Calculated properties

## Cr1 Mo1 O3 S3 (space group Pm)
PET-OMAD-S+D3(BJ) (machine-learned potential) results
volume per atom: 18.8 Å3/atom

## W (space group Fm-3m)
PBEsol results
volume per atom: 16.0 Å3/atom
measured: W (Im-3m): volume = 15.85 Å³/atom (298 K, diffraction)

## Ga1 In1 S1 Se1 (space group Pm), uniaxially strained by +1.5% along [100]
PBE+D3(BJ) results
volume per atom: 25.5 Å3/atom

## Ru4Pt (space group P-3m1), -3% biaxial strain in the (0001) plane
PBE results
volume per atom: 13.6 Å3/atom

## spinel tricobalt tetrasulfide
MACE-MPA-0 (machine-learned potential) results
volume per atom: 14.3 Å3/atom
measured: volume = 14.91 Å³/atom (diffraction)

## intermetallic FeCoNi₂ (space group P3̄m1)
PET-OMat-S (machine-learned potential) results
volume per atom: 11.0 Å3/atom

## gallium aluminum phosphide (Ga₂AlP₃) (space group Cm)
PBEsol results
volume per atom: 20.2 Å3/atom

## ordered CoS₀.₅Se₀.₅ (space group P4mm)
LDA results
volume per atom: 15.6 Å3/atom

## alpha-GaHO₂
MACE-MPA-0 (machine-learned potential) results
volume per atom: 8.5 Å3/atom
measured: volume = 8.21 Å³/atom (303 K, diffraction)

## Ag (silver) (space group C2/m), +2.4% isotropic strain within the (001) plane
PBE results
volume per atom: 18.0 Å3/atom
measured: unstrained Ag (Fm-3m): volume = 16.87 Å³/atom (diffraction)

## S1 Sb1 Te2 Y2 (space group P3̄m1)
MACE-MPA-0 (machine-learned potential) results
volume per atom: 27.7 Å3/atom

## intermetallic CoNiAl₂ (space group P4/mmm), external pressure of 6 GPa
PBE results
volume per atom: 11.4 Å3/atom

## gold copper mercury silicide (AuCuHg₂Si₂) (space group F222)
PBEsol results
volume per atom: 17.5 Å3/atom

## Al3 As2 P1 (space group Cmc2₁), uniaxially strained by +1.5% along [010]
PBEsol results
volume per atom: 22.2 Å3/atom

## ordered Ge₀.₂₅Si₀.₇₅ (space group P3̄m1)
PET-OMAD-S (machine-learned potential) results
volume per atom: 20.6 Å3/atom

## Sn2CGe (space group P-4m2)
r2SCAN results
volume per atom: 21.9 Å3/atom

## Fe3CoMn3 (space group Cm), -0.5% biaxial strain in the (100) plane
PBEsol results
remark: doubtful
volume per atom: 10.0 Å3/atom

## Nb1 O10 P1 Ta2 (space group Pm)
PBE results
volume per atom: 13.4 Å3/atom

## Eu3 Ge6 Si2 Sr1 (space group C2)
PBE+U results
volume per atom: 25.2 Å3/atom

## ordered Hf₀.₅Zr₀.₅O₂ (space group P4̄m2), uniaxially strained by -1.6% along [001]
SevenNet-l3i5 (machine-learned potential) results
volume per atom: 11.4 Å3/atom

## half-Heusler MgCuBi (space group F-43m)
r2SCAN+D3(BJ) results
volume per atom: 20.9 Å3/atom

## NiSe2 (space group Pa-3), -1.5% biaxial strain in the (111) plane
PBEsol results
volume per atom: 16.3 Å3/atom
measured: unstrained NiSe2 (Pa-3): volume = 17.65 Å³/atom (diffraction)

## zinc iron gallium oxide (ZnFeGa₄O₈) (space group F4̄3m), external pressure of 9 GPa
PBEsol results
volume per atom: 10.0 Å3/atom

## intermetallic Ti₂CoCuSn₂ (space group P3m1)
PBE results
volume per atom: 17.5 Å3/atom

## Ge₃N₄ (germanium nitride) (space group I4̄3d)
PBEsol results
volume per atom: 11.3 Å3/atom

## cadmium nickel oxide (CdNiO₂) (space group P3m1)
PBE results
volume per atom: 14.1 Å3/atom

## intermetallic Au₂Pb (space group Fd3̄m)
r2SCAN results
volume per atom: 21.9 Å3/atom
measured: volume = 20.75 Å³/atom (diffraction)

## ordered Si₀.₅Ge₀.₅ (space group P2₁/m), -1% isotropic strain within the (001) plane
Tersoff (force field) results
volume per atom: 21.0 Å3/atom

## As1 Ga1 In1 Sb1 (space group Pmm2), -1.5% isotropic strain within the (010) plane
PBEsol results
volume per atom: 27.8 Å3/atom

## Pb4C3Ge (space group P3m1)
rVV10 results
volume per atom: 22.9 Å3/atom

## Hf₂N (dihafnium nitride) (space group P4₂/mnm), uniaxially strained by +3% along [001]
CHGNet 0.3.0 (machine-learned potential) results
volume per atom: 15.7 Å3/atom

## marcasite ruthenium diphosphide
PBEsol results
volume per atom: 14.3 Å3/atom
measured: volume = 14.42 Å³/atom (diffraction)